Calculated properties

| crystal | space group | system | method | volume per atom [Å3/atom] | lab value |
|---|---|---|---|---|---|
| tetragonal PbSi3 | P-4m2 | - | revPBE | 25.3 | - |
| monoclinic Pt3SnS4Se4 | P2/m | - | rVV10 | 21.6 | - |
| tetragonal Ca4CI4 | I4/mmm | - | DFT (r2SCAN) | 29.8 | - |
| trigonal ordered Hg0.5Zn0.5S0.5Te0.5 | P3m1 | at 1.5 GPa | Stillinger-Weber (force field) | 25.5 | - |
| monoclinic ScAlO3 (scandium orthoaluminate) | Cm | +0.75% biaxial strain in the (100) plane | PET-OMat-S+D3(BJ) (machine-learned potential) | 11.3 | unstrained ScAlO3 (Pnma): volume = 9.30 Å³/atom (diffraction) |
| orthorhombic MgCl2 (anhydrous magnesium chloride) | Pnnm | - | DFT (PBEsol) | 21.3 | MgCl2 (P-3m1): volume = 22.68 Å³/atom (diffraction) |
| wurtzite aluminium arsenide | P63mc | - | DFT-LDA | 22.5 | AlAs (F-43m): volume = 22.67 Å³/atom (diffraction) |
| orthorhombic NiPtGeSi | Pmn21 | +0.8% uniaxial strain along [001] | DFT (PBEsol) | 14.1 | - |
| orthorhombic Zr3SiO8 | Amm2 | - | MACE-MPA-0+D3(BJ) (machine-learned potential) | 11.0 | - |
| MoWB8 | C2/m | +2.4% uniaxial strain along [001] | PET-MAD-S 1.6 (machine-learned potential) | 8.6 | - |
| NiAgCu4Al2 | R3m | +1.6% uniaxial strain along [11-20] | DFT (PBEsol) | 12.6 | - |
| tetragonal AuBr (aurous bromide) | I41/amd | at 4 GPa | AM05 | 24.4 | AuBr (I41/amd) at ambient pressure: volume = 27.85 Å³/atom (diffraction) |